{"formula": "Rh₃Ti₂Y", "sg": "P4/mmm", "xc": "PET-OMat-S (machine-learned potential)", "GH [GPa]": 46.62, "polycrystalline Young's modulus (Hill) [GPa]": 125.8, "c11 [GPa]": 191.8, "c12 [GPa]": 108.5, "c13 [GPa]": 108.2, "c33 [GPa]": 224.2}
{"formula": "MgCs₂I₂Cl₂", "sg": "I4/mmm", "xc": "EV93", "average high-frequency dielectric constant": 2.963, "zero-frequency electronic refractive index (directional average)": 1.721, "Δn (ne − no)": 0.013}
{"formula": "GaAlN₂", "sg": "P3m1", "case": "3:3 superlattice", "xc": "DFT (r2SCAN)", "computed VBM–CBM gap [eV]": 3.09}
{"formula": "AlPd₂Y", "sg": "P6₃/mmc", "case": "+1.12% [11-20]/[1-100] shear strain", "xc": "hybrid DFT (HSE06)", "computed VBM–CBM gap [eV]": 0.00}
{"formula": "Al₃PAs₂", "sg": "P3m1", "case": "P = 6 GPa", "xc": "DFT (PBEsol)", "remark": "without LO-TO splitting", "maximum zone-center phonon frequency (no LO-TO splitting) [cm⁻¹]": 461}
{"formula": "Pd₃Mo", "sg": "P6₃/mmc", "xc": "DFT (r2SCAN)", "average volume per atom [Å³/atom]": 14.9}
{"formula": "CoPdO₂ delafossite", "case": "biaxially strained by -1.6% in the (10-10) plane", "xc": "hybrid DFT (HSE06)", "average volume per atom [Å³/atom]": 9.9}
{"formula": "wurtzite ZnO", "sg": "P63mc", "observed": "volume = 11.90 Å³/atom (293 K, diffraction)", "xc": "PET-MAD-S 1.6 (machine-learned potential)", "average volume per atom [Å³/atom]": 11.8}
{"formula": "B₃PAsSb", "sg": "P3m1", "xc": "MACE-MPA-0 (machine-learned potential)", "average volume per atom [Å³/atom]": 14.7}
{"formula": "LaSeO₃F", "sg": "P2₁/m", "xc": "DFT (r2SCAN)", "average volume per atom [Å³/atom]": 19.5}
{"formula": "In₂ZnGeN₄", "sg": "I-42m", "xc": "hybrid DFT (HSE06)", "heat of formation [eV/atom]": -0.05}
{"formula": "RuSrBa₂O₆", "sg": "I4/m", "case": "biaxially strained by -1% in the (001) plane", "xc": "vdW-DF2", "remark": "not the ground state", "net magnetic moment μ [μB per atom]": 0.20}
{"formula": "SO₂Cl₂", "sg": "Fdd2", "case": "P = 6 GPa", "xc": "HSE06+D3", "remark": "without LO-TO splitting", "maximum zone-center phonon frequency (no LO-TO splitting) [cm⁻¹]": 1431}
{"formula": "ZrS2", "sg": "R-3m", "observed": "ZrS2 (P-3m1): band gap = 1.82 eV", "xc": "HSE06+D3(BJ)", "computed VBM–CBM gap [eV]": 1.57}
{"formula": "TiW₄Ta₂", "sg": "R-3m", "xc": "DFT (PBEsol)", "c33 [GPa]": 384.5, "c44 [GPa]": 80.62, "Poisson's ratio (Voigt–Reuss–Hill average)": 0.351, "polycrystalline longitudinal sound velocity [km/s]": 4.660, "transverse sound velocity vt of the polycrystalline aggregate [km/s]": 2.231, "elastic-constant Debye temperature TD [K]": 295.5}
{"formula": "TaTi₃Se₆Te₂", "sg": "P2/m", "xc": "rVV10", "average DOS within approximately ±0.4 eV of the Fermi level [states/eV per atom]": 0.514, "GH [GPa]": 23.59, "polycrystalline Young's modulus (Hill) [GPa]": 58.37, "Poisson's ratio (Voigt–Reuss–Hill average)": 0.237}
{"formula": "CuAgIn2S4", "sg": "I-4", "xc": "hybrid DFT (HSE06)", "computed VBM–CBM gap [eV]": 1.32}
{"formula": "Sc₂Se₃", "sg": "R-3", "xc": "DFT (PBEsol)", "remark": "doubtful", "average high-frequency dielectric constant": 10.34, "average κL at 300 K [W m-1 K-1]": 3.752, "κL (⊥ c, 300 K) [W m-1 K-1]": 4.060, "c-axis κ_lat at 300 K [W m-1 K-1]": 3.135, "directionally averaged lattice thermal conductivity at 300 K without isotope scattering [W m-1 K-1]": 3.798, "zero-frequency electronic refractive index (directional average)": 3.216}
{"formula": "Bi₂Se₂Te", "sg": "I4/mmm", "observed": "Bi2Se2Te (alloy, rhombohedral tetradymite, mixed Se/Te outer layers, R-3m): highest zone-centre phonon = 165 cm⁻¹ (Raman spectroscopy)", "xc": "HISS", "remark": "without LO-TO splitting", "maximum zone-center phonon frequency (no LO-TO splitting) [cm⁻¹]": 193}
{"formula": "SrGaBS4", "sg": "P4/nbm", "xc": "hybrid DFT (HSE06)", "average volume per atom [Å³/atom]": 22.8}
{"formula": "Cu₂Ir₂W₃Mo", "sg": "C222", "xc": "TM", "average DOS within approximately ±0.4 eV of the Fermi level [states/eV per atom]": 0.918}
{"formula": "Pd₂ZrYSb₂", "sg": "P-3m1", "xc": "hybrid DFT (HSE06)", "computed VBM–CBM gap [eV]": 0.00}
{"formula": "FeNi2HgN", "sg": "P4/mmm", "xc": "MACE-MPA-0 (machine-learned potential)", "average volume per atom [Å³/atom]": 11.9}
{"formula": "InTiSeS", "sg": "R3m", "xc": "SevenNet-0 (machine-learned potential)", "heat of formation [eV/atom]": -0.96}
{"formula": "HgF", "sg": "I4/mmm", "observed": "volume = 18.25 Å³/atom (diffraction)", "xc": "rVV10", "average volume per atom [Å³/atom]": 18.9}
{"formula": "RuMo₃", "sg": "Pm-3n", "observed": "band gap = 0 eV (A15, a metal, no gap)", "xc": "DFT-LDA", "computed VBM–CBM gap [eV]": 0.00}
{"formula": "Zn₅MgSe₂Te₄", "sg": "P3m1", "xc": "DD-RSH-CAM", "computed smallest direct gap [eV]": 2.142}
{"formula": "Ga₂InP₃", "sg": "I-4m2", "case": "biaxially strained by -1.5% in the (001) plane", "xc": "HSEsol", "computed VBM–CBM gap [eV]": 2.02}
{"formula": "Si7C5", "sg": "P31m", "xc": "Tersoff (force field)", "GH [GPa]": 339.0, "polycrystalline Young's modulus (Hill) [GPa]": 736.7, "maximum phonon frequency at Γ (simulation cell) [cm⁻¹]": 2174, "mixing enthalpy (reference states: Si and C, both in space group P63/mmc) [meV/atom]": -2.948, "Poisson's ratio (Voigt–Reuss–Hill average)": 0.087, "empirical-model Hv [GPa]": 51.19}
{"formula": "cubic HgTe", "sg": "F-43m", "case": "biaxially strained by +1.5% in the (110) plane", "observed": "unstrained HgTe (F-43m): thermal conductivity = 0.02 W/(cm K)", "xc": "DFT (PBEsol)", "remark": "doubtful: two programs disagree under PBEsol", "average κL at 300 K [W m-1 K-1]": 2.318, "directionally averaged lattice thermal conductivity at 300 K without isotope scattering [W m-1 K-1]": 2.328}
{"formula": "SnSi7", "sg": "Pmm2", "xc": "PET-OMAD-S (machine-learned potential)", "K0 [GPa]": 79}
{"formula": "1T-VS₂", "case": "+2.4% axial strain along [11-20] at fixed cross-section", "observed": "unstrained VS2 (P-3m1): highest zone-centre phonon = 390 cm⁻¹ (powder, 5 K, far-infrared absorption in a CsI pellet)", "xc": "HSE06+D3(BJ)", "remark": "without LO-TO splitting", "maximum zone-center phonon frequency (no LO-TO splitting) [cm⁻¹]": 435}